Simulation summary

Compound	Symmetry	System	Functional	Remark	Result	experimental value
ordered Mg₀.₅Zn₀.₅Te	#115	-	LDA	doubtful	minimum optical phonon frequency ω_min at the Γ point (imaginary modes negative) 65.40 cm-1	-
C6 Ta5 Ti1	#164	-	PBEsol	-	mean atomic volume 10.8 A^3/atom	-
cubic perovskite cesium calcium bromide	-	-	r2SCAN	-	mean atomic volume 37.3 A^3/atom	-
KLaSn2O6	P4/mmm	+1.5% uniaxial strain along [001]	PBEsol	-	average electron effective mass 0.20 m0	-
ordered W₀.₅Mo₀.₅O₃	#99	+2% biaxial strain parallel to (001), zero out-of-plane strain	r2SCAN	doubtful	average nearest-neighbor distance ⟨d_NN⟩ 1.829 Å; min. Mo–1NN distance 1.709 Å	-
Ba1 O1 Se1 Zn1	#6	-	PBE	-	average electron effective mass 0.37 m0	-
Al1 Ga1 O3	#146	-	SevenNet-l3i5 (machine-learned potential)	-	mean atomic volume 9.9 A^3/atom	-
C2 N3 Nb4 Ti1	#166	P = 2.5 GPa	PW91	doubtful	N(E) within ~0.2 eV of E_F 0.397 states/eV per atom	-
C1 Si3	#160	P = 20 GPa	PBEsol	-	calculated energy band gap 0.00 eV	-
Li6Cl5I	Cmmm	-	PBE+D3(BJ)	doubtful: it includes the strain energy of another functional's geometry	E_form -1.85 eV/atom	-
Ag1 Mg1 N1	#62	-0.8% [100] uniaxial strain	PET-MAD-S 1.6 (machine-learned potential)	-	mean atomic volume 13.2 A^3/atom	-
Al8 Cu2 Pt1 Ru1	#21	-	LDA	-	calculated energy band gap 0.00 eV	-
2H-tungsten diselenide	-	-	LDA	-	hole effective mass (harmonic mean over directions) 0.809 m0	WSe2 (monolayer, P63/mmc): hole mass = 0.45 m_e (monolayer, temperature dependence of Shubnikov-de Haas oscillation amplitude)
Co2 Gd1 Si2	#139	-2.4% [001] uniaxial strain	MACE-MPA-0 (machine-learned potential)	-	mean atomic volume 14.8 A^3/atom	-
rock-salt nickel oxide	-	-1% biaxial strain parallel to (001)	PBEsol	not the ground state	calculated energy band gap 0.00 eV	unstrained NiO (NaCl type, Fm-3m): band gap = 4.0 eV
Cl8 In1 Ta1	#3	+1.5% biaxial strain parallel to (010), zero out-of-plane strain	HSE06@PBE	-	calculated energy band gap 4.19 eV	-